With PBE, we obtain for cubic CsO4Cl (space group F-43m) (+1% [110] uniaxial strain, lateral dimensions fixed) a computed smallest direct gap of 5.311 eV.

Calculations on SnInAg2 (space group P3m1) with PET-MAD-S 1.6 (machine-learned potential) (remark: without LO-TO splitting) yield a highest-frequency Γ mode without LO–TO splitting of 152 1/cm.

Calculations on CaBi2Pb (space group P4/mmm) (+0.5% uniaxial strain along [100]) with r²SCAN yield a computed Eg of 0.00 eV.

Calculations on MgCdSe2 (space group P3m1) with PBE yield an average volume per atom of 28.4 Å³/atom.

Calculations on SnSF2 (space group P4/mmm) with PET-OMAD-S (machine-learned potential) yield a K0 of 61 GPa.

With PET-OMat-S (machine-learned potential), we obtain for magnesium silicon phosphide (space group P3m1) an average volume per atom of 21.6 Å³/atom. In experiments on MgSiP2 (I-42d), the volume is 20.65 Å³/atom (diffraction).

Calculations on ordered Ta0.5Nb0.5P2 (space group Cm) (+0.75% uniaxial strain parallel to [100]) with PBE yield an average volume per atom of 16.1 Å³/atom.

With LDA, we obtain for ZrSSe (space group P-3m1) a stiffness matrix element C44 of 13.60 GPa and a ν (Hill average) of 0.217.